Computed values

r²SCANh run on cubic O3SrZr, p = 5 GPa, initial space group Pmmm finished: calculated bandgap = 4.8 eV
PET-OMat-S (machine-learned potential) run on wurtzite InSb (P63mc), +2% biaxial strain in the (11-20) plane finished: lowest Γ-point phonon frequency excluding acoustic modes (imaginary reported as negative) = 31.17 cm-1
PET-OMat-S (machine-learned potential) run on ScGaN2 (P4/mmm) finished: cell volume per atom = 11 Å³/atom
DFT (r2SCAN) run on CaO6Ru2Sr (#121), biaxially strained by -1.6% in the (001) plane finished: magnetic moment per atom = 0.4 Bohr magnetons per atom
DFT (PBE) run on CdO3Sn (#155), biaxially strained by +2% in the (11-20) plane finished: calculated bandgap = 0.3 eV [experiment: unstrained CdO3Sn (perovskite): band gap = 3.0 eV]
rev-vdW-DF2 run on O6Sr2TiZr (#87), -1.5% strain applied along the [110] axis finished: effective mass of electrons = 0.77 m0
PBE+D3(BJ) run on SSeW (#156) finished: cell volume per atom = 19 Å³/atom
PET-MAD-S 1.6 (machine-learned potential) run on ordered Si0.5Ge0.5 (#51), -0.8% strain applied along the [001] axis finished: cell volume per atom = 21 Å³/atom
PET-OMAD-S+D3(BJ) (machine-learned potential) run on AlB3N4 (#44), at a pressure of 0.5 GPa finished: cell volume per atom = 10 Å³/atom
PBE+D3(BJ) run on Mo2S3Se3Ta (#156) finished: cell volume per atom = 19 Å³/atom
AM05 run on Ba2TiSnO6 (P4/mmm), -1% biaxial strain in the (001) plane finished: strain energy Es = 3.042 meV per atom, direction-averaged in-plane stress σip (positive for tension) = -3.378 GPa
GFN1-xTB (tight binding) run on Al3As2InP2 (#25), biaxially strained by +3% in the (010) plane finished: strain energy Es = 14.04 meV per atom, direction-averaged in-plane stress σip (positive for tension) = 3.339 GPa
AM05 run on Ni3PtSi4 (#6), (001) plane strained biaxially by +1.5%, remaining dimensions unchanged finished: calculated bandgap = 0.0 eV
DFT (PBE) run on Fe3Pr4Sb8 (#121) finished: length of lattice vector a = 6.246 Å, lattice parameter c = 19.91 Å
DFT (PBE) run on ordered Hf0.25Ti0.75Si (#6), biaxially strained by -0.75% in the (001) plane finished: D(E) averaged from about 0.2 eV below to about 0.2 eV above EF = 0.305 states/eV per atom, strain energy Es = 1.661 meV per atom, direction-averaged in-plane stress σip (positive for tension) = -2.102 GPa
r²SCAN+D3(BJ) run on BaO6SrTi2 (#123), +1% strain applied along the [001] axis finished: calculated lowest direct bandgap = 2.440 eV [experiment: BaO6SrTi2 (alloy, Pm-3m): smallest direct gap = 3.96 eV (film, optical transmittance)]
DFT (PBE) run on YNi6Sn4Ge2 (P6/mmm) finished: cell volume per atom = 16 Å³/atom
DFT (PBEsol) run on AlInNSb (#8), (010) plane strained biaxially by +2%, remaining dimensions unchanged finished: D(E) averaged from about 0.2 eV below to about 0.2 eV above EF = 0.243 states/eV per atom, direction-averaged in-plane stress σip (positive for tension) = 1.922 GPa
DFT (PBEsol) run on PbCd5S2Se4 (Cm), +0.75% uniaxial strain along [010] finished: cell volume per atom = 29 Å³/atom
DFT (PBE) run on BiIn4P2Sb (#25) finished: E_f = -0.1 eV atom⁻¹
DFT (PBE) run on ordered Sn0.5Ge0.5Se, isolated sheet finished: lowest Γ-point phonon frequency excluding acoustic modes (imaginary reported as negative) = 58.03 cm-1
HSE06@PBE run on Cs2FH (#166), -1.2% strain applied along the [0001] axis finished: calculated bandgap = 4.2 eV
DFT (r2SCAN) run on Fe4SnW2Zn (#166), ferromagnetic (10-10) planes stacked antiferromagnetically finished: D(E) averaged from about 0.4 eV below to about 0.4 eV above EF = 0.577 states/eV per atom, maximum local spin moment = 1.756 μ_B
PBE+D3(BJ) run on WReSSe3 (P3m1), at 4 GPa finished: magnetic moment per atom = 0.0 Bohr magnetons per atom